DFT results

Formula & Space group & Method & Volume per atom [Å³ per atom] & experimental value \\
\hline
Ag$_{5}$Ti$_{2}$B$_{2}$ & P$\bar{3}$m1, trigonal & r2SCAN & 14.6 & - \\
In$_{3}$BiPbTl$_{2}$S$_{8}$ & C2/m, monoclinic & r2SCAN & 25.2 & - \\
Ga$_{4}$Ge$_{2}$As$_{4}$H$_{5}$BrCl$_{4}$ & P3m1, trigonal & r2SCAN+rVV10 & 21.7 & - \\
PdMg$_{5}$Yb & Cmcm, orthorhombic & PBEsol & 21.9 & - \\
Pd$_{3}$NiO$_{4}$ & Pmna, orthorhombic & r2SCAN+U & 12.1 & - \\
ThNi2Sn2 & P4/nmm & r2SCAN+rVV10 & 19.4 & - \\
V$_{3}$Ni$_{2}$AgCa$_{2}$O$_{12}$ & P2$_{1}$/c, monoclinic & r2SCAN+U & 12.5 & - \\
InMg$_{2}$AgSe$_{4}$ & Cm, monoclinic & r2SCAN+rVV10 & 26.7 & - \\
ScMo2C3 & P63/mmc & r2SCAN & 10.8 & - \\
TaTi$_{2}$Hf$_{3}$N$_{6}$ & R3m, rhombohedral & r2SCAN & 10.8 & - \\
TlPb2 & P-3m1 & r2SCAN & 31.0 & - \\
rock-salt scandium monosulfide & Fm$\bar{3}$m, cubic & r2SCAN & 17.7 & volume = 17.23 Å³/atom (diffraction) \\
Tb$_{2}$O$_{7}$Se$_{2}$ & P4$_{2}$/ncm, tetragonal & r2SCAN & 13.3 & volume = 13.43 Å³/atom (diffraction) \\
ordered Hf$_{2}$Ni$_{2}$GaSb$_{0.5}$As$_{0.5}$ & I$\bar{4}$, tetragonal & r2SCAN & 17.1 & - \\
Ti$_{2}$Sr$_{2}$O$_{5}$ & P4$_{2}$/mmc, tetragonal & r2SCAN & 13.3 & - \\
GaNaSb$_{4}$ & Pnma, orthorhombic & r2SCAN+rVV10 & 30.1 & - \\
Bi3Al5O12 & Ia-3d & r2SCAN & 11.5 & - \\
ZnFe$_{3}$ & Fm$\bar{3}$m, cubic & r2SCAN & 12.2 & - \\
Cu4Mn13Al11Te32 & P3m1 & r2SCAN+rVV10 & 29.4 & - \\
SnSr$_{3}$O$_{4}$ & I$\bar{4}$3m, cubic & r2SCAN & 17.2 & - \\
ordered Na$_{0.5}$Li$_{0.5}$GaTe$_{2}$ & I$\bar{4}$, tetragonal & r2SCAN+rVV10 & 31.7 & - \\
LaBeSi & P63/mmc & r2SCAN & 20.5 & - \\
Fe2Ga3N5 & Cmc21 & r2SCAN & 11.4 & - \\
PtBa$_{3}$S$_{2}$ & I4/mmm, tetragonal & r2SCAN & 33.0 & - \\
magnesia & - & r2SCAN & 9.2 & volume = 9.34 Å³/atom (diffraction) \\
Cr$_{7}$Au$_{3}$O$_{12}$ & P6$_{3}$/mcm, hexagonal & r2SCAN+U & 11.2 & - \\
PaBi$_{3}$Ca$_{2}$Sr$_{2}$O$_{12}$ & P1, triclinic & HSE06 & 15.2 & - \\
Ba9Mn7O20 & C2/c & r2SCAN & 15.0 & - \\
GaYPr$_{8}$ & P4/mmm, tetragonal & r2SCAN & 34.4 & - \\
Mg$_{18}$LuLiSe$_{16}$S$_{4}$ & P3m1, trigonal & r2SCAN & 20.2 & - \\
GaIrZrMg & P$\bar{3}$, trigonal & r2SCAN & 18.8 & - \\
thallium metaphosphate & P2$_{1}$2$_{1}$2$_{1}$, orthorhombic & r2SCAN & 16.2 & - \\